Simulation summary

| compound | symmetry | system | theory | remark | volume [Å³/atom] | measured |
|---|---|---|---|---|---|---|
| Sn3GeSe4 | Cm, monoclinic | - | DFT (LDA) | - | 24.9 | - |
| AgGaTe2 (silver gallium telluride) | R3m, rhombohedral | - | MACE-MPA-0 (machine-learned potential) | - | 32.4 | AgGaTe2 (I-42d): volume 29.51 Å³/atom (diffraction) |
| GaAuSeTe | R3m, rhombohedral | - | optB88-vdW | - | 26.2 | - |
| Sn5Si3 | Cm, monoclinic | - | DFT (r2SCAN) | - | 29.1 | - |
| TiHfSrBaO6 | F-43m, cubic | under biaxial strain of -0.75% in the (001) plane | WC | - | 13.0 | - |
| SnAu2Ag | F-43m, cubic | - | DFT-PBEsol | - | 18.6 | - |
| Pd4LaSrAs4 | C2/m, monoclinic | - | DFT-PBEsol | - | 19.2 | - |
| Au2InAlSb4 | P222, orthorhombic | - | DFT (r2SCAN) | - | 24.1 | - |
| Mo2SSe3 | P3m1 | +2% biaxial strain in the (0001) plane | PBE+D3(BJ) | - | 19.7 | - |
| Al2CS | P3m1, trigonal | - | PBE+D3(BJ) | - | 15.4 | - |
| ZrSiC2 | P3m1 | +1% biaxial strain in the (0001) plane | MACE-MPA-0 (machine-learned potential) | - | 13.6 | - |
| Mn2ZnS4 | Fd-3m, cubic | - | PET-OMat-S (machine-learned potential) | - | 16.9 | - |
| IrTiSi2 | P4/mmm, tetragonal | - | MACE-MPA-0 (machine-learned potential) | doubtful: it relaxed to a cell whose proportions differ from the given one's by over 8% | 13.4 | - |
| ScLuGa2O6 | P-3m1 | - | MACE-MPA-0 (machine-learned potential) | - | 11.7 | - |
| NiBe | Pm-3m, cubic | - | DFT-PBEsol | - | 8.6 | - |
| BaPbRu2O6 | Imm2 | - | DFT (LDA) | - | 12.0 | - |
| delta-HAlO2 | Pmn21, orthorhombic | - | DFT-PBE | - | 7.3 | volume 7.05 Å³/atom (diffraction) |
| BaSrTi2O6 (BST50) | P4mm, tetragonal | under biaxial strain of +1.5% in the (001) plane | DFT-PBEsol | - | 12.5 | - |
| L1₁-ordered CuPt | - | - | DFT-PBEsol | - | 13.5 | - |
| SnSi2 | P-3m1 | - | GFN1-xTB (tight binding) | - | 24.9 | - |
| Ti6GaBSb | P-6 | - | DFT (r2SCAN) | - | 16.0 | - |
| InCdCuO3 | P3m1, trigonal | pressure: 5 GPa | PET-MAD-S 1.6 (machine-learned potential) | - | 11.7 | - |
| HoCoO3 (holmium cobaltite) | Pnma, orthorhombic | - | PBE+U | - | 10.4 | volume 10.27 Å³/atom (diffraction) |
| Ga6InAlSb8 | F-43m, cubic | pressure: 1.5 GPa | PET-MAD-S 1.6 (machine-learned potential) | - | 28.9 | - |
| Pb2ZrTiO6 (PZT 50/50) | Pmm2, orthorhombic | - | DFT-PBE | - | 14.4 | - |
| δ-molybdenum mononitride | P63mc, hexagonal | -0.5% uniaxial deformation along [0001] | DFT-PBE | - | 10.1 | unstrained MoN (P63mc): volume 10.01 Å³/atom (diffraction) |
| TiSi4C5 | I-4m2, tetragonal | - | DFT-PBEsol | - | 10.8 | - |
| Pb2TiSnO6 | I4mm | -2% uniaxial strain along [100] | SevenNet-l3i5 (machine-learned potential) | - | 13.4 | - |
| Ni2FeGe | P4/mmm, tetragonal | - | SevenNet-0 (machine-learned potential) | not the ground state | 11.7 | - |
| omega-tantalum | P6/mmm, hexagonal | - | DFT-PBE | - | 18.7 | Ta (P-421m): volume 18.34 Å³/atom (diffraction) |
| Fe2Mn | C2/m, monoclinic | under biaxial strain of +0.75% in the (001) plane | MEAM (force field) | - | 12.1 | - |
| C11b niobium disilicide | - | under biaxial strain of -0.5% in the (001) plane | DFT (LDA) | - | 14.2 | unstrained NbSi2 (P6222): volume 14.60 Å³/atom (diffraction) |